Simulation summary

DFT-r2SCAN predicts that Li2PbThS4 [P2/m] has an E_g (r2SCAN, no SOC) of 1.85 eV. DFT-r2SCAN predicts that K2LiTl3Cl6 [C2/m] has an E_g (r2SCAN, no SOC) of 3.68 eV. DFT-r2SCAN gives SrLaMgTaO6 [Pc] an E_g (r2SCAN, no SOC) of 4.64 eV. DFT-r2SCAN gives C13H12ClNO2 [P-1] an E_g (r2SCAN, no SOC) of 3.08 eV. DFT-r2SCAN gives ordered Sr0.5Ca0.5F2 [I4_1/amd] an E_g (r2SCAN, no SOC) of 7.75 eV. DFT-r2SCAN predicts that Sr4SbAsBr2 [P2/m] has an E_g (r2SCAN, no SOC) of 1.33 eV. DFT-r2SCAN predicts that Tl3F4 [R-3m] has an E_g (r2SCAN, no SOC) of 3.03 eV. DFT-r2SCAN gives Na2ZnPH [P2_1/m] an E_g (r2SCAN, no SOC) of 1.87 eV. DFT-r2SCAN gives C3H6N14O2 [P-1] an E_g (r2SCAN, no SOC) of 3.62 eV. DFT-r2SCAN gives LiAl(PO4)F [P-1] an E_g (r2SCAN, no SOC) of 6.97 eV. DFT-r2SCAN gives LiCu3ZrSe4 [P-43m] an E_g (r2SCAN, no SOC) of 1.94 eV. DFT-r2SCAN gives ThSnI6 [P-31c] an E_g (r2SCAN, no SOC) of 2.06 eV. DFT-r2SCAN gives CsK2Cd2Cl7 [I4/mmm] an E_g (r2SCAN, no SOC) of 3.24 eV. DFT-r2SCAN predicts that cubic SrZrO3 [Pm-3m] has an E_g (r2SCAN, no SOC) of 3.90 eV. DFT-r2SCAN gives C16H28O2S2Si4 [P-1] an E_g (r2SCAN, no SOC) of 4.03 eV. DFT-r2SCAN gives RbPdAsS4 [I4/mcm] an E_g (r2SCAN, no SOC) of 1.63 eV. DFT-r2SCAN gives Ba3Si6O12N2 [P-3] an E_g (r2SCAN, no SOC) of 5.33 eV. In experiments on it, the optical gap is 5.25 eV (powder, Tauc plot with exponent 1/2, diffuse reflectance). DFT-r2SCAN predicts that C4H6O3S2 [P2_1/c] has an E_g (r2SCAN, no SOC) of 3.31 eV. DFT-r2SCAN gives FrNaCl2 [P4/nmm] an E_g (r2SCAN, no SOC) of 5.33 eV. DFT-r2SCAN predicts that AgGa(IO3)4 [P-1] has an E_g (r2SCAN, no SOC) of 3.14 eV. DFT-r2SCAN predicts that Cs3MgSn2Cl9 [P-3m1] has an E_g (r2SCAN, no SOC) of 2.72 eV. DFT-r2SCAN predicts that KTl2SbBr6 [R3] has an E_g (r2SCAN, no SOC) of 3.07 eV. DFT-r2SCAN predicts that KBCF6 [P2_1/c] has an E_g (r2SCAN, no SOC) of 8.05 eV. DFT-r2SCAN predicts that ordered AgCd0.5Zn1.5GaS4 [P1] has an E_g (r2SCAN, no SOC) of 2.00 eV. DFT-r2SCAN gives BaCa2Zr2O7 [Imm2] an E_g (r2SCAN, no SOC) of 3.51 eV. DFT-r2SCAN gives Sr2CdTeO6 [P2_1/c] an E_g (r2SCAN, no SOC) of 2.56 eV. In experiments on Sr2CdTeO6 (P21/c), the band gap is 3.8 eV (powder, diffuse reflectance). DFT-r2SCAN gives BaAgF5 [P-1] an E_g (r2SCAN, no SOC) of 1.45 eV. DFT-r2SCAN gives Mg3N2 [R-3c] an E_g (r2SCAN, no SOC) of 1.82 eV. As measured, Mg3N2 (Ia-3) has a band gap of 2.8 eV. DFT-r2SCAN gives C18H7F5 [C2/c] an E_g (r2SCAN, no SOC) of 1.99 eV. DFT-r2SCAN gives SrV2O6 (strontium metavanadate) [C2/m] an E_g (r2SCAN, no SOC) of 3.27 eV. DFT-r2SCAN predicts that CsPCl6 [R-3m] has an E_g (r2SCAN, no SOC) of 1.84 eV. DFT-r2SCAN predicts that Cs2USb2S6 [C2/m] has an E_g (r2SCAN, no SOC) of 0.84 eV.